Computed values

r²SCAN+rVV10 gives Pnma LaLuO3(001) on Pn-3m Cu2O(110) a work of separation of 1.54 J/m², a shortest distance across of 1.80 Å and an interface dipole of -1.37 eV.
r²SCAN+rVV10 predicts that Pnma BiF3(101) on R3m Sb2TeSe2(0001) has a work of separation of 0.277 J/m², a shortest distance across of 3.11 Å and an interface dipole of 0.679 eV.
HSE06 gives Mg2ZnS3 (Cc, No. 9) a complexity factor of the electrons in HSE06 of 1, an electron mass in HSE06, in the lightest direction of 0.25 mₑ, an electron mass in HSE06, in the heaviest direction of 0.26 mₑ, a least vertical distance from the electrons' band to the next, near its edge, in HSE06 of 1.24 eV, an assured complexity factor of the electrons in HSE06 of 1 and an assured density-of-states mass of the electrons in HSE06 of 0.25 mₑ.
r²SCAN+rVV10 predicts that orthorhombic Mg2SiO4(010) on tetragonal HgCdTe2(100) [zincblende (110)] has a work of separation of 0.711 J/m², a shortest distance across of 2.13 Å and an interface dipole of -0.130 eV.
r²SCAN+rVV10 gives α-V3S(110) on B1 MgO(100) (remark: this method failed a lab check: work of separation) a work of separation of 0.861 J/m².
r²SCAN+rVV10 with HSE06 band edges predicts that a tetragonal TiAlN2(001) [rock salt (100)]/wolframite-type InNbO4(110) stack (remark: this method failed a lab check: a barrier's change between two metals on one substrate) has an electron barrier of 1.18 eV and a hole barrier of 3.69 eV.
r²SCAN+rVV10 predicts that tetragonal MoSi2(001) on orthorhombic PrScO3(001) (remark: this method failed a lab check: work of separation) has a work of separation of 2.07 J/m².
r²SCAN+rVV10 predicts that Cu3Au-type VIr3(100) on loellingite FeAs2(101) (remark: this method failed a lab check: work of separation) has a work of separation of 4.29 J/m².
r²SCAN+rVV10 gives orthorhombic Ag3Sn(001) on orthorhombic SrCaGe(101) (remark: this method failed a lab check: work of separation) a work of separation of 1.44 J/m².
r2SCAN gives ScY on a-HfO2 (remark: a learned potential made the glass; this method failed a lab check: effective work function on HfO₂) an effective work function of 3.29 eV.
HSE06 with r²SCAN's spin-orbit shift gives a vertical WSTe/Mo0.75W0.25Te2 heterostructure of monolayers a calculated lower sheet's gap of 1.33 eV and a calculated upper sheet's gap of 1.65 eV.
r²SCAN+rVV10 gives rock-salt NbN(100) on trigonal HfSe2(0001) a shortest distance across of 2.79 Å and an interface dipole of -2.06 eV.
r²SCAN+rVV10 predicts that TiN(001) on Hf-ended SrHfO3(010) (orthorhombic perovskite structure) has a spacing of 2.12 Å.
r²SCAN+rVV10 predicts that monoclinic BiVO4(110) on monoclinic Nb2O5(001) has a work of separation of 0.901 J/m², a shortest distance across of 2.02 Å and an interface dipole of -1.20 eV.
r²SCAN+rVV10 predicts that tetragonal Ti5Te4(100) on monoclinic MgWO4(110) (remark: this method failed a lab check: work of separation) has a work of separation of 0.819 J/m².
HSE06+SOC gives Al0.3125Ga0.6875P0.6875Sb0.3125/Ge on Ge(110) a hole barrier from the first layer into the second of -0.551 eV, a calculated first layer's gap of 1.50 eV and a calculated second layer's gap of 0.716 eV.
r2SCAN gives cubic strontium titanate a shear modulus of 122 GPa and a Young's modulus of 302 GPa. When SrTiO3 (Pm-3m) is measured, the shear modulus is 115 GPa and the Young's modulus is 285 GPa.
HSE06+SOC gives the junction between GaAsSb (50% Sb) and InGaAs (37.5% In) on InP(001) a hole barrier from the first layer into the second of 0.314 eV, a calculated first layer's gap of 0.741 eV and a calculated second layer's gap of 0.602 eV.
r²SCAN+rVV10 with HSE06 band edges predicts that a cubic TiN(100)/cubic KBr(100) stack (remark: this method failed a lab check: a barrier's change between two metals on one substrate) has an electron barrier of 1.30 eV and a hole barrier of 4.22 eV.
r²SCAN+rVV10 with HSE06 band edges predicts that P6/mmm NdGa2(10-12) on I-42m Cu2CdSiTe4(001) (remark: this method failed a lab check: a barrier's change between two metals on one substrate; 4f levels left out) has an electron barrier of 0.758 eV and a hole barrier of 0.381 eV.
r²SCAN+rVV10 predicts that TaN(10-10) [P-6m2] on orthorhombic GeAsSe(001), coincidence cell 2 (remark: this method failed a lab check: work of separation) has a work of separation of 0.328 J/m².
r²SCAN+rVV10 with HSE06 band edges predicts that Fm-3m Rh(110) on I41/amd HfSiO4(101) (remark: this method failed a lab check: a barrier's change between two metals on one substrate) has an electron barrier of 3.78 eV and a hole barrier of 3.51 eV.
r²SCAN+rVV10 with HSE06 band edges gives the NiAl(110)/PtTe2 monolayer junction (remark: this method failed a lab check: a barrier's change between two contacts, against spectra) an electron barrier of 0.855 eV and a hole barrier of -0.204 eV.
r²SCAN+rVV10 gives body-centered cubic V(100) on layered hexagonal MgMoN2(10-10), coincidence cell 4 a shortest distance across of 2.03 Å and an interface dipole of 0.391 eV.
r²SCAN+rVV10 with HSE06 band edges predicts that the tetragonal AgInSe2(110)/cubic CdS(110) heterointerface has a valence offset (film less substrate) of 0.959 eV and a conduction offset (film less substrate) of -0.268 eV.
r²SCAN+rVV10 gives body-centered cubic Ta(110) on trigonal CdAs2O6(10-12) a shortest distance across of 1.99 Å and an interface dipole of -0.356 eV.
r²SCAN+rVV10 predicts that cubic GaSb(111)A on rhombohedral Ga2O3(0001) has a work of separation of 0.832 J/m², a shortest distance across of 2.08 Å and an interface dipole of 0.416 eV.
HSE06+SOC gives the junction between InAlSb (68.75% In) and InAlSb (62.5% In) on In0.9375Al0.0625Sb(001) an electron barrier from the first layer into the second of 0.0579 eV, a hole barrier from the first layer into the second of 0.0169 eV, a calculated first layer's gap of 0.489 eV and a calculated second layer's gap of 0.564 eV.
r²SCAN+rVV10 gives Fm-3m GeTe(100) on P63/mmc InGaO3(11-20) a work of separation of 1.05 J/m², a shortest distance across of 1.97 Å and an interface dipole of 0.372 eV.
r2SCAN gives CdS(10-10) with a MoSi2 overlayer an interface energy of 1.62 J/m².
r²SCAN+rVV10 predicts that orthorhombic Au2O3(010) on orthorhombic YAlO3(100), coincidence cell 2 has a work of separation of 2.37 J/m², a shortest distance across of 2.00 Å and an interface dipole of 0.377 eV.
r²SCAN+rVV10 with HSE06 band edges gives LaInO3(100) with a Sn(100) overlayer an electron barrier of 1.35 eV.